| Formula | Symmetry | System | measured | Theory | Remark | Result |
|---|---|---|---|---|---|---|
| Ti3O5 | C2/m | +1% biaxial strain in the (100) plane | unstrained Ti3O5 (C2/m): volume 10.93 Å³/atom (diffraction) | GFN1-xTB (tight binding) | - | mean atomic volume 10.0 Å^3/atom |
| Li4AgCuAs2 | R3m | - | - | PET-OMat-S (machine-learned potential) | without LO-TO splitting | highest optical phonon frequency at Γ 406 cm⁻¹ |
| La2AuCuSe4 | Pma2 | - | - | GGA-PBEsol | - | mean atomic volume 23.4 Å^3/atom |
| TiSe2 | P4_2/nmc | P = 8 GPa | - | GGA-PBEsol | doubtful | DOS within ~0.2 eV of EF 0.315 states/eV per atom |
| FeB-type HfSi | - | (001) biaxial strain, ε = -3% | unstrained HfSi (Pnma): volume 16.97 Å³/atom (diffraction) | GGA-PBE | - | mean atomic volume 16.4 Å^3/atom |
| Li2TaNbO6 | R3 | P = 5 GPa | - | HSE06@PBE | - | theoretical minimum direct band gap 6.005 eV |
| Sb4S3SeTe2 | - | 2D form, uniaxial ε = +1% along the shortest lattice translation | - | GGA-PBEsol | doubtful | EA 4.64 eV |
| Sb2SeTe2 | - | 2D form, uniaxial ε = +1% along the shortest lattice translation | - | GGA-PBEsol | doubtful | ionisation energy 5.48 eV |
| Cu5Pb2O6 | P-31m | lattice parameters set to Ag5Pb2O6 values | - | GGA-PBE | - | avg. NN distance rNN 2.024 Å; average first-shell bond length around the Cu site 1.940 Å |
| ordered Ge0.9Si0.1 | I-4m2 | (001) biaxial strain, ε = -1.2% | - | PET-OMat-S (machine-learned potential) | - | mean atomic volume 23.2 Å^3/atom |
| zinc-blende InAs | F-43m | +1.5% biaxial strain in the (110) plane | unstrained InAs (F-43m): volume 27.79 Å³/atom (diffraction) | PBEsol+D3(BJ)-ATM | - | mean atomic volume 27.9 Å^3/atom |
| AlGaCO | R3m | - | - | GGA-PBE | - | softest optical mode frequency at q = 0 (negative if unstable) 141.9 cm⁻¹ |
| ordered W0.5Mo0.5O3 | Imma | +1.8% shear deformation between [010] and [001] | - | optB88-vdW | doubtful: the gap is so narrow that the bands may be crossed or inverted | theoretical minimum direct band gap 0.074 eV |
| ReSeTe | P-3m1 | - | - | PBE+D3(BJ) | - | softest optical mode frequency at q = 0 (negative if unstable) 20.40 cm⁻¹ |
| TaMoSeTe3 | - | sheet, +0.5% uniaxial strain in its plane, at right angles to a shortest lattice vector | - | rev-vdW-DF2 | doubtful | electron work function 4.96 eV |
| SiSn | Imm2 | +2% uniaxial strain along [100] | - | GGA-PBEsol | - | theoretical Eg 0.00 eV |